crystal, symmetry, system, functional, volume [Å³ per atom], observed
LiEuO₂, No. 166, -, SevenNet-l3i5 (machine-learned potential), 16.6, -
tetragonal AlNaH₄, -, -, PET-OMAD-S (machine-learned potential), 11.0, volume = 11.92 Å³/atom (diffraction)
Cu₂Co₃, No. 12, +1.6% biaxial strain in the (100) plane, MEAM (force field), 11.8, -
ZnHg₂CdTe₄, No. 25, -2.4% uniaxial strain along [001], MACE-MPA-0+D3(BJ) (machine-learned potential), 33.3, -
Sn₂SSe, No. 166, at 2 GPa, PET-OMat-S (machine-learned potential), 25.4, -
CrNiC2O6, R-3, -, PBE, 9.6, -
BaAg2Pb, R-3m, -, PET-OMat-S (machine-learned potential), 30.7, -
Cd₆Au₄Rb, No. 187, -, r²SCAN, 22.9, -
PbFCl-type YOCl, -, -, PBEsol, 16.4, volume = 16.75 Å³/atom (diffraction)
Ta₃Zr₃C₄Ge₂, No. 156, -, rev-vdW-DF2, 17.5, -
HfReS2Se2, P-6m2, +3.6% biaxial strain in the (0001) plane, rev-vdW-DF2, 22.4, -
Ta2MoReS8, Cm, -1.2% biaxial strain in the (100) plane, PBE+D3(BJ), 17.4, -
MgGaScO₄, No. 160, -, SevenNet-0 (machine-learned potential), 11.6, -
Mg3ZnO4, Pm-3m, -, SevenNet-0 (machine-learned potential), 9.8, -
NbWS₃Te, No. 156, -, PBE+D3(BJ), 19.4, -
Ga2TeSe, R3m, -, PBE+D3(BJ), 27.3, -
L12 Ni₃Pt, No. 221, -, LDA, 11.3, -
TiAl₂SrO₆, No. 123, -, rigid-ion Morse (force field), 10.4, -
NbTaLi₂O₆, No. 146, -1% uniaxial strain along [0001], PET-OMat-S (machine-learned potential), 10.9, -
AgW, No. 65, -, PBE, 16.8, -
ideal beta-cristobalite GeO₂, -, -, optB88-vdW, 21.4, GeO2 (P42/mnm): volume = 9.26 Å³/atom (diffraction)
CdCl₂, No. 166, -, vdW-DF-C09, 23.9, volume = 24.94 Å³/atom (diffraction)
CrNbW₂N₄, No. 156, -, r2SCAN+rVV10, 9.7, -
Si₄GeSn₃, No. 3, -, r²SCAN, 25.5, -